formula & space group & system & experiment & functional & V/N [Å³/atom] \\
\hline
Fe$_4$Pt$_5$Ni & P4/mmm, tetragonal & under an applied pressure of 6 GPa & - & PBEsol & 13.0 \\
C6H14N4O6 & P21/c & +4.5% biaxial strain in the (100) plane & unstrained C6H14N4O6 (P21/c): volume = 9.47 Å³/atom (300 K, diffraction) & r2SCAN+D3(BJ) & 8.7 \\
TiMoS$_2$Te$_2$ & P$\bar{6}$m2, hexagonal & - & - & rev-vdW-DF2 & 21.6 \\
ordered Cd$_{0.4}$Hg$_{0.6}$S$_{0.4}$Te$_{0.6}$ & Cm, monoclinic & - & - & r²SCAN & 31.2 \\
zinc-blende magnesium telluride & - & - & MgTe (P63mc): volume = 32.42 Å³/atom (diffraction) & HSE06+D3 & 33.1 \\
indium sesquioxide (In$_2$O$_3$) & Cmc2$_1$, orthorhombic & - & In2O3 (R-3c): volume = 12.61 Å³/atom (diffraction) & PBEsol & 19.4 \\
CaPdAl$_6$ & P4/mmm, tetragonal & - & - & r²SCAN & 19.3 \\
Ti$_3$Si$_2$GeN$_8$ & Cm, monoclinic & under an applied pressure of 10 GPa & - & PET-OMAD-S (machine-learned potential) & 9.5 \\